Simulation summary

Calculations on a (0001) thin film of elemental lithium (Li) (about 15 Å thick) with AM05 yield a computed band gap Eg of 0.00 eV.

With DFT (r2SCAN), we obtain for a (100)-oriented surface of actinium oxychloride (AcOCl) [#129] (10.5 Å film) a computed band gap Eg of 4.24 eV.

Calculations on Ti2Nb3Ru5 [C2/m] with optB88-vdW yield a computed band gap Eg of 0.00 eV.

With PBEsol+DMFT, we obtain for Ni₈Sn₂Sb [#71] a computed band gap Eg of 0.00 eV.

With hybrid DFT (HSE06), we obtain for Sc₄SiSe₃(100) surface [#139] (13.5 Å film) a computed band gap Eg of 0.00 eV.

With DFT (LDA), we obtain for stannite-type Cu₂CdSiTe₄(100) surface (9.1 Å film) (remark: doubtful: the cells may differ in a second way, such as a distortion that only some of them made, so their differences needn't come from the stated change) a computed band gap Eg of 0.43 eV.

Calculations on the (11-20) surface of ScPbIO6 [P312] (8.1 Å film) with HSEsol yield a computed band gap Eg of 3.23 eV.

Calculations on Mo₂GaC MAX phase [#194] with hybrid DFT (HSE06) yield a computed band gap Eg of 0.00 eV. Measurements on Mo2GaC (P63/mmc) find a band gap of 0 eV (a metal, no gap).

Calculations on LaPd₄Sn₂(101) surface [#140] (14.6 Å film) with hybrid DFT (HSE06) yield a computed band gap Eg of 0.00 eV.

With GW (G0W0 from HSE06), we obtain for LaYTaNbO₈ [#5] a computed band gap Eg of 5.95 eV.

Calculations on a sheet of VTeI [P21/m] (2 layers) with rev-vdW-DF2 yield a computed band gap Eg of 0.39 eV.

Calculations on BaCaZnBi₂(100) surface [#36] (7.1 Å film) with hybrid DFT (HSE06) yield a computed band gap Eg of 0.62 eV.

Calculations on the (0001) surface of NiSnSb [R-3m] (21.1 Å film) with r2SCAN+rVV10 yield a computed band gap Eg of 0.00 eV.

With SOGGA, we obtain for In₂ZrCl₆(001) surface [#12] (5.7 Å film) a computed band gap Eg of 2.47 eV.

With hybrid DFT (HSE06), we obtain for BiIn₂GaS₆(010) surface [#11] (3.8 Å film) a computed band gap Eg of 3.34 eV.

With HISS, we obtain for Fe₅Co₃(100) surface [#139] (4.0 Å film) a computed band gap Eg of 0.00 eV.

Calculations on the (110) surface of pyrite-type MgTe2 [Pa-3] (9.9 Å film) with DFT-PBEsol yield a computed band gap Eg of 1.00 eV.

With MS-B86bl, we obtain for a (001) thin film of AgSnMnTe₃ (about 9 Å thick (on the ordered crystal's own axes)) a computed band gap Eg of 0.00 eV.

Calculations on AgSn₂As₃(010) surface [#9] (12.8 Å film) with HISS yield a computed band gap Eg of 0.27 eV.

Calculations on ordered PbSe₀.₄Te₀.₆(100) surface [#139] (4.5 Å film) with hybrid DFT (HSE06) yield a computed band gap Eg of 1.80 eV.

With DD-r2SCANH, we obtain for K₂BeGeCl₆ [#146] a computed band gap Eg of 6.76 eV.

Calculations on ScPd2Cu [I4/mmm] with hybrid DFT (HSE06) yield a computed band gap Eg of 0.00 eV.

With hybrid DFT (HSE06), we obtain for Cd₂HgS₂Se [#36] a computed band gap Eg of 1.35 eV.

With rVV10, we obtain for Pt4S3Se5 [Pm] a computed band gap Eg of 0.00 eV.